DFT results

With PBEsol, we obtain for AlInGa4As6 [Cm, no. 8] (remark: without LO-TO splitting) a highest phonon wavenumber at q = 0 (without LO–TO splitting) of 348 cm^-1.

Calculations on γ-Ni with PBE yield a c12 of 157.3 GPa, a c44 of 130.5 GPa, a largest local magnetic moment (spin contribution) of 0.667 μ_B, a Poisson's ratio from the Hill-averaged bulk and shear moduli of 0.292, a longitudinal wave speed c_L in a polycrystal of 6.006 km/s and an isotropic aggregate V_S of 3.255 km/s. Measurements on it find a C12 of 154.9 GPa (fcc, 298 K), a C44 of 118.5 GPa (single crystal, magnetically saturated), an ordered moment of 0.62 μB (for Ni, neutron scattering), a Poisson's ratio of 0.31 (fcc, 298 K), a longitudinal speed of sound of 5.81 km/s (298 K) and a transverse speed of sound of 3 km/s (polycrystal, 295 K).

With PBEsol, we obtain for MnHgSSe [P3m1, no. 156] an E_form of -0.23 eV/atom.

Calculations on AgPd2AuIn2 [P3m1, no. 156] (+1.6% biaxial (11-20) strain at constant perpendicular cell length) with PBEsol yield an average nearest-neighbour interatomic distance of 2.784 Å, a d_min(Ag–first shell) of 2.768 Å and a maximum first-shell Ag–neighbour separation r_max of 3.435 Å.

With PBE, we obtain for perovskite Ti3AlC a density of states within about 0.2 eV of the Fermi energy of 0.601 states/eV per atom.

With LDA, we obtain for In3PSb2 [I-4m2, no. 119] an E_form of -0.09 eV/atom.

With r2SCAN, we obtain for Hg3S2Te [P3m1] a lowest zone-centre optic mode frequency (negative when imaginary) of 14.06 cm^-1.

With r²SCAN+D3(BJ), we obtain for In2SSe2 [P-3m1, no. 164] ((0001) biaxial strain, ε = +1%) an out-of-plane strain ε_⊥ for the (0001) orientation of -0.762 %.

Calculations on CrO3 [Ama2, no. 40] (under uniaxial strain of +1.5% in the [001] direction) with PBE+D3(BJ) yield a strain-induced change in total energy of 0.051 meV/atom and an applied uniaxial stress (σ > 0 for tension) of 0.260 GPa.

Calculations on AlBN2 [P3m1, no. 156] (under uniaxial strain of -1.2% in the [0001] direction) with PBE yield a strain-induced change in total energy of 2.196 meV/atom and an applied uniaxial stress (σ > 0 for tension) of -7.007 GPa.

With r2SCAN, we obtain for GaAlNAs [R3m, no. 160] ((0001) biaxial strain, ε = -0.75%) a V/N of 16.4 Å^3/atom.

Calculations on FeCu [P4/mmm] with PBE yield a net spin moment of 1.22 μ_B/atom. Experimentally, FeCu (alloy, Fm-3m) has a saturation moment per atom of 1.162 μB (0 K, saturation magnetization).

Calculations on CdSb-type ZnSb with r²SCAN+rVV10 yield a calculated E_g^dir of 0.713 eV.

Calculations on Bi4Ti3O12 [C2/m] with PBE yield a shortest interatomic distance involving Bi of 2.222 Å.

Calculations on rock-salt TiN [Fm-3m] with WC yield a bulk modulus B_0 of 297 GPa. Experiment gives it a bulk modulus of 292 GPa.

With SevenNet-0 (machine-learned potential), we obtain for Sn3Ge3N8 [R3] an E_form of 0.15 eV/atom.